Calculated properties

* monoclinic F8 Mn1 Ni3 [P2/m], biaxially strained by -2.4% in the (001) plane, cell otherwise fixed: PET-OMat-S (machine-learned potential) energy relative to the unstrained cell 9.878 meV/atom, mean in-plane stress, positive in tension -5.366 GPa
* orthorhombic O8 Ti1 Zr3 [Amm2]: PBE volume 11 Å³/atom
* tetragonal Cu1 Li2 O2 Rb1 [I4mm], using the KLi<sub>2</sub>CuO<sub>2</sub> cell parameters: PBEsol theoretical smallest direct gap 3.216 eV
* orthorhombic Ge1 Hf1 O8 Si2 [Pmmm], [100] axis strained uniaxially by +2.4%: HSE06@PBE theoretical band gap 3.4 eV
* orthorhombic Ge1 Si3 [Imm2], +1.5% biaxial strain parallel to (010): LDA energy relative to the unstrained cell 6.058 meV/atom, mean in-plane stress, positive in tension 3.146 GPa
* BaPbSn2O6 [P42/mcm]: PBE formation energy -1.8 eV/atom
* ScAlO3 perovskite [Pnma], -3% uniaxial strain along [001]: PBEsol theoretical band gap 4.8 eV
* orthorhombic Se1 Sn1 [Cmcm], using the PbSe cell parameters: rev-vdW-DF2 mean distance to the nearest neighbour 2.733 Å, mean distance from the Sn site to its 5 nearest neighbours 3.026 Å
* trigonal N2 Nb1 Ta1 [P3m1]: PET-MAD-S 1.6 (machine-learned potential) (remark: without LO-TO splitting) highest zone-center phonon frequency 703 cm-1
* orthorhombic Al1 In1 P2 [Pmn2<sub>1</sub>]: PBEsol lowest optical phonon at the zone centre (negative if imaginary) 52.36 cm⁻¹, mean electronic relative permittivity 9.489, long-wavelength refractive index (mean over directions) 3.080; vs experiment: Al1 In1 P2 (alloy, F-43m): refractive index 2.9251 (film, at 1735.21 nm, spectroscopic ellipsometry at 1.735 µm)
* monoclinic As3 Ga4 P1 [Pc]: LDA volume 22 Å³/atom
* trigonal Ga1 In1 P2 [P3m1], [0001] axis strained uniaxially by -1%: PBEsol theoretical smallest direct gap 0.618 eV; vs experiment: unstrained Ga0.5In0.5P (alloy, F-43m): band gap 1.98 eV
* cubic Rb2 S1 [Fm-3m], using the K<sub>2</sub>S cell parameters: PET-OMat-S (machine-learned potential) shear modulus (Hill average) 6.93 GPa, Young's modulus (Hill average) 19.29 GPa, elastic constant C11 42.07 GPa, elastic constant C12 23.61 GPa, elastic constant C44 5.71 GPa
* MgZn4O5 [R3m], at 10 GPa: PBEsol change in volume -6.035 %
* tetragonal Nb1 O6 Sr2 Ti1 [P4/mmm], +4.5% biaxial strain parallel to (100): PBE theoretical band gap 0.0 eV
* monoclinic Ni1 Pd4 Pt3 Si8 [Pm]: LDA density of states within about 0.4 eV of the Fermi level 0.259 states/eV per atom
* cubic perovskite SrRuO<sub>3</sub>: r2SCAN volume 12 Å³/atom; vs experiment: SrRuO3 (Pnma): volume 12.08 Å³/atom (diffraction)
* orthorhombic O6 Pb2 Ti1 Zr1 [Amm2]: SevenNet-l3i5 (machine-learned potential) (remark: without LO-TO splitting) highest zone-center phonon frequency 776 cm-1
* zincblende GaBi, [001] axis strained uniaxially by -1.6%: r2SCAN density 7.254 g/cm³, mean distance to the nearest neighbour 2.747 Å, shortest distance from Bi to its first shell of neighbours 2.747 Å, longest distance from Bi to its first shell of neighbours 2.747 Å, mean transverse strain 0.548 %
* wurtzite MgTe: BLYP volume 36 Å³/atom; vs experiment: volume 33.00 Å³/atom (diffraction)
* rhombohedral Ga1 In3 S6 [R3], -1.5% biaxial strain parallel to (0001): r2SCAN strain normal to the (0001) plane 1.201 %
* orthorhombic P3 Ta2 [Pnma]: PET-OMAD-S (machine-learned potential) formation energy -0.7 eV/atom
* Li2NbBiO6 [R3]: PBEsol volume 12 Å³/atom
* trigonal C2 Ge1 Si1 [P3m1]: rSCAN volume 11 Å³/atom